With DFT-PBEsol, we obtain for AuCu₅Sn₆ (space group C2/m, #12) (uniaxial strain ∥ [100]: +0.5%) a lattice constant a of 21.72 Å, a cell length b of 4.138 Å, a lattice constant c of 5.095 Å, a calculated density of 8.897 g/cm³, a mean distance to the closest neighbouring atom of 2.612 Å and a shortest Au–neighbor distance in the first coordination shell of 2.548 Å.
Calculations on BaAgBi (space group P63/mmc) (at 1 GPa) with DFT-r2SCAN yield a lattice constant a of 4.956 Å, a lattice constant c of 9.190 Å, a calculated density of 7.716 g/cm³, a mean distance to the closest neighbouring atom of 3.131 Å, a shortest Bi–neighbor distance in the first coordination shell of 2.861 Å and a maximum first-shell Bi–neighbour separation r_max of 2.861 Å. Experimentally, BaAgBi (P63/mmc) at ambient pressure has a = 4.942, c = 9.125 Å (293 K, diffraction).
Calculations on CoAg (space group R-3m) (spins ferromagnetic) with DFT-PBEsol yield a lattice constant a of 2.670 Å, a lattice constant c of 13.32 Å, a calculated density of 10.10 g/cm³ and a mean distance to the closest neighbouring atom of 2.670 Å.
With DFT-PBEsol, we obtain for LiNbO₃ (lithium niobate) (space group P4mm, #99) a lattice constant a of 3.897 Å, a lattice constant c of 4.076 Å, a calculated density of 3.966 g/cm³, a mean distance to the closest neighbouring atom of 1.925 Å, a shortest O–neighbor distance in the first coordination shell of 1.792 Å and a maximum first-shell O–neighbour separation r_max of 2.086 Å. When LiNbO3 (trigonal, R3c) is measured, the density is 4.64 g/cm³ (X-ray density).
With PBE+D3(BJ), we obtain for TiPtS4 (space group P2/m) (at 3 GPa) a lattice constant a of 5.197 Å, a cell length b of 3.458 Å, a lattice constant c of 5.711 Å, a calculated density of 6.010 g/cm³, a mean distance to the closest neighbouring atom of 2.399 Å and a shortest Ti–neighbor distance in the first coordination shell of 2.396 Å.
With PBE+U, we obtain for KCoGe₂O₆ (space group C2/c, #15) a lattice constant a of 10.42 Å, a cell length b of 9.377 Å, a lattice constant c of 5.607 Å and a lattice parameter β (conventional cell) of 107.8 °.
With DFT-PBE, we obtain for YScO3 (space group P63/mmc) (+1.5% biaxial strain in the (0001) plane) a lattice constant a of 3.636 Å, a lattice constant c of 12.21 Å, a calculated density of 4.321 g/cm³, a mean distance to the closest neighbouring atom of 2.122 Å, a shortest Y–neighbor distance in the first coordination shell of 2.321 Å and a maximum first-shell Y–neighbour separation r_max of 2.321 Å. Experimentally, unstrained YScO3 (perovskite, Pnma) has a density of 4.931 g/cm³ (from unit-cell volume).
With DFT-PBEsol, we obtain for Cr₂WMoN₄ (space group P3m1, #156) ((0001)-plane biaxial strain: -1.2%) (remark: doubtful) a lattice constant a of 2.740 Å, a lattice constant c of 21.68 Å, a calculated density of 10.36 g/cm³, a mean distance to the closest neighbouring atom of 2.056 Å, a shortest Mo–neighbor distance in the first coordination shell of 2.141 Å and a maximum first-shell Mo–neighbour separation r_max of 2.207 Å.